Computed values

GGA-PBE predicts that RhCoNi$_2$ in C2/m has a volume of 11.9 Å³ per atom. GGA-PBE gives δ-MoN in P6$_3$mc (uniaxially strained by -0.5% along [0001]) a volume of 10.1 Å³ per atom. As measured, unstrained MoN (P63mc) has a volume of 10.01 Å³/atom (diffraction). SevenNet-l3i5 (machine-learned potential) gives AuNiPdSn in P3m1 a volume of 18.9 Å³ per atom. LDA gives Ru$_2$CuNi in P2/m (at a pressure of 5 GPa) a volume of 11.8 Å³ per atom. GGA-PBE predicts that Na2GeSnO4 in P-6m2 has a volume of 15.0 Å³ per atom. GGA-PBE predicts that Nb2Mo2Se5S in Pm (+1.6% biaxial strain in the (001) plane) has a volume of 20.0 Å³ per atom. GFN1-xTB (tight binding) predicts that WMo$_3$S$_7$Se in P3m1 (remark: doubtful: it relaxed to a cell whose proportions differ from the given one's by over 8%) has a volume of 17.8 Å³ per atom. GGA-PBEsol predicts that CaF2-type CoSi$_2$ (+0.75% (001) biaxial strain) has a volume of 12.6 Å³ per atom. As measured, unstrained CoSi2 (Fm-3m) has a volume of 12.87 Å³/atom (diffraction). LAK gives Lu$_2$ScInN$_4$ in I$\bar{4}$m2 a volume of 13.1 Å³ per atom. GGA-PBE predicts that CoFe in Imma has a volume of 11.4 Å³ per atom. Experiment gives CoFe (Pm-3m) a volume of 11.66 Å³/atom (diffraction). PET-OMat-S (machine-learned potential) gives Cu$_4$In$_3$AlO$_8$ in P2/m (at a pressure of 2 GPa) a volume of 13.0 Å³ per atom. PET-OMat-S (machine-learned potential) predicts that WTi in Imma has a volume of 16.4 Å³ per atom.